Simulation summary

Q: What does r2SCAN+rVV10 give for the (0001) surface plane of Hg3TiO2F6 [R-3m, no. 166]?
A: The electron affinity at the semilocal level is 5.97 eV and the ionization potential (semilocal DFT) is 7.25 eV.

Task: estimate the rev-vdW-DF2 result for PtSe4 [P2_1/c, no. 14].
Answer: mass density 7.58 g/cc, decomposition energy (negative if stable) 63 meV/atom and Fermi-level density of states 0.22 per eV per atom

Q: What does r2SCAN give for the (121) surface of Pt7Sn(SO4)8 [P-1] (remark: perhaps lowered by a distortion)?
A: The surface energy is 0.52 J m⁻².

Task: estimate the r2SCAN+rVV10 result for CsV2Br6 [P-31m].
Answer: G 8 GPa and E 21 GPa

Task: estimate the PBEsol result for MgIrO4 [P2/c, no. 13].
Answer: formation energy per atom -1.36 eV per atom

Task: estimate the r2SCAN result for gamma-CuI.
Answer: bulk elastic modulus 44 GPa
As measured, it has a bulk modulus of 36.6 GPa (powder, high-pressure neutron diffraction).

Q: What does r2SCAN give for Pd3P [Pnma]?
A: The mass density is 9.92 g/cc, the decomposition energy (negative if stable) is -52 meV/atom, the cohesive energy (E_coh) is 4.43 eV per atom and the Fermi-level density of states is 0.32 per eV per atom.
In the lab, it shows a density of 10.275 g/cm³ (x-ray).

Task: estimate the r2SCAN result for the (010) surface plane of GdIr [Cmcm, no. 63] (remark: on (010), O next to Gd, H to Gd and Ir).
Answer: H2O dissociation barrier relative to the adsorbed molecule at the r2SCAN level 0.05 eV and ETS for H2O dissociation in r2SCAN -0.806 eV

Q: What does HSE06 give for Mg3WO6 [P2_1/c, no. 14]?
A: The calculated energy band gap is 4.68 eV.

Task: estimate the r2SCAN+rVV10 result for HgBe2Te3 [Cc, no. 9].
Answer: formation energy per atom -0.34 eV per atom

Q: What does r2SCAN give for Sc2AsSe [R-3m, no. 166]?
A: The mass density is 4.93 g/cc, the decomposition energy (negative if stable) is 9 meV/atom, the cohesive energy (E_coh) is 5.12 eV per atom and the Fermi-level density of states is 0.42 per eV per atom.

Task: estimate the r2SCAN+U result for zinc-blende CoO [F-43m].
Answer: bulk elastic modulus 144 GPa
Experimentally, CoO (Fm-3m) has a bulk modulus of 180 GPa.

Task: estimate the RPBE result for the (101) surface plane of MnP-type CrP [Pnma, no. 62].
Answer: C adsorption energy (RPBE) 2.49 eV, O adsorption energy (RPBE) -0.53 eV and difference in energy of adsorption (C minus O) at the GGA-RPBE level 3.02 eV

Q: What does a hydrogen-like model (on r2SCAN+rVV10's band mass) give for interstitial Na in 1T-TiS2 [P-3m1, no. 164] (remark: a hydrogen-like estimate)?
A: The donor transition level below the conduction band minimum is 0.00 eV and the distance of the deepest charge transition level from the closer band edge is 0.00 eV.

Q: What does BEEF-vdW, on RPBE's structures give for the (001) surface plane of WSi [P4/nmm, no. 129]?
A: The adsorption energy ΔE_ads of CO calculated with the BEEF-vdW functional is -0.59 eV.

Q: What does PBEsol give for the (10-10) surface of Y5Sb3 [P63/mcm]?
A: The surface energy is 1.07 J m⁻².

Q: What does r2SCAN+rVV10 give for CrTeBr [Pmmn, no. 59]?
A: The area-normalized exfoliation energy is 17.1 meV Å⁻².

Task: estimate the r2SCAN result for Tb3Pt4Si4 [Immm, no. 71].
Answer: G 84 GPa and E 213 GPa

Q: What does r2SCAN+U+rVV10 give for columbite-type NiV2O6 [Pbcn]?
A: The mass density is 4.86 g/cc and the decomposition energy (negative if stable) is -15 meV/atom.

Q: What does r2SCAN+rVV10 give for MgZn3Te4 [P-43m]?
A: The formation energy per atom is -0.64 eV per atom.

Q: What does PBEsol give for L12 TaRh3 [Pm-3m]?
A: The cell volume per atom is 14.2 Å3/atom.
Measurements on it find a volume of 14.38 Å³/atom (diffraction).

Q: What does r2SCAN+rVV10 give for the (110) surface plane of Ga4SnAs2Te [I-42m, no. 121]?
A: The surface energy is 0.68 J m⁻².

Q: What does r2SCAN give for the (01-15) surface of In3Te2 [R-3m]?
A: The surface energy is 0.22 J m⁻².

Q: What does r2SCAN give for Sr7ScRh8Te8O48 [C2, no. 5]?
A: The mass density is 5.53 g/cc, the decomposition energy (negative if stable) is 26 meV/atom and the cohesive energy (E_coh) is 4.61 eV per atom.